DFT-PBE gives HfZr2N3 [P-3m1] a ΔEf of -2.0 eV atom⁻¹. DFT-PBE predicts that wurtzite BeTe has a cell length a of 3.993 angstrom, a lattice constant c of 6.591 angstrom, a mass per unit volume of 4.984 g/cm³ and a mean NN distance of 2.451 angstrom. As measured, BeTe (zincblende, F-43m) has a density of 5.09 g/cm³ (calculated density). PW91 gives NaIn2 [I4/mmm] (remark: without LO-TO splitting) a maximum zone-center phonon frequency (no LO-TO splitting) of 113 1/cm. SCAN predicts that PbPd2O3 [Cmmm] (at 8 GPa) has a DOS within ~0.2 eV of EF of 0.524 states/eV per atom. DFT-r2SCAN predicts that MnTe [P63/mmc] (remark: doubtful: the gap is so narrow that the bands may be crossed or inverted) has a calculated E_gap of 0.1 eV. As measured, it has a band gap of 1.3 eV (roughly, an indirect gap, at liquid-helium temperature, on a bulk sample). DFT-r2SCAN predicts that YScSi2O7 [C2] (+3.6% biaxial strain in the (001) plane, other dimensions held) has a CBM effective mass of 2.31 m₀. DFT-PBE predicts that cubic TiO2 [Fm-3m] has a calculated lowest direct bandgap of 1.880 eV. Measurements on TiO2 (anatase, I41/amd) find a smallest direct gap of 3.5 eV. PBE+D3(BJ) gives MoSSe [P3m1] a ΔEf of -0.8 eV atom⁻¹. PET-MAD-S 1.6 (machine-learned potential) predicts that ordered TiW0.5Mo0.5Si2 [Pm] (remark: doubtful: it relaxed to a cell whose proportions differ from the given one's by over 8%) has an atomic volume of 14 Å3/atom. MACE-MPA-0 (machine-learned potential) predicts that Hf3Ti2O10 [I4/mmm] has an atomic volume of 10 Å3/atom. GFN1-xTB (tight binding) predicts that In5Al3P7As [Cm] (+3% biaxial strain in the (001) plane) has an atomic volume of 25 Å3/atom. rev-vdW-DF2 predicts that AlBNAs [P3m1] has a mass per unit volume of 3.748 g/cm³, a mean NN distance of 2.088 angstrom, a cell length a of 2.647 angstrom, a lattice constant c of 9.252 angstrom and an average distance from the As site to its 9 nearest neighbors of 2.710 angstrom. GFN1-xTB (tight binding) predicts that Ga5AlAs5Sb [P3m1] has an atomic volume of 24 Å3/atom. DFT-PBEsol gives WO3 [P4/nmm] (remark: without LO-TO splitting) a maximum zone-center phonon frequency (no LO-TO splitting) of 1035 1/cm. DFT (LDA) gives quartz (SiO2) [P3221] an atomic volume of 12 Å3/atom. Experimentally, SiO2 (P3221) has a volume of 12.62 Å³/atom (diffraction). PET-MAD-S 1.6 (machine-learned potential) predicts that Cd3SeTe2 [P3m1] (at 4.5 GPa) has an atomic volume of 30 Å3/atom. GFN1-xTB (tight binding) predicts that ScGa3O6 [Cm] has an atomic volume of 10 Å3/atom. DFT-PBEsol predicts that Sr6CN2Te [P4/mmm] (at 6 GPa) has an atomic volume of 23 Å3/atom. DFT-r2SCAN predicts that ZrMoSe3Te [P3m1] has a DOS within ~0.2 eV of EF of 0.330 states/eV per atom. AM05 predicts that Ga2AsBi [P-4m2] has a lowest zone-centre optic mode frequency (negative when imaginary) of 46.66 1/cm. PBE+rVV10L predicts that ordered W0.5Mo0.5SeTe [P3m1] has a hole effective mass mh* harmonically averaged over directions of 1.026 m₀. DFT-r2SCAN gives La2In [P63/mmc] (+2% biaxial strain in the (0001) plane) a strain perpendicular to the (0001) plane of -1.173 %. DFT (LDA) predicts that Ge2Al2Te5 [P-3m1] (+2.4% biaxial strain in the (0001) plane) has an atomic volume of 26 Å3/atom. DFT-HSE06 predicts that YInO3 [R32] has a calculated lowest direct bandgap of 4.393 eV.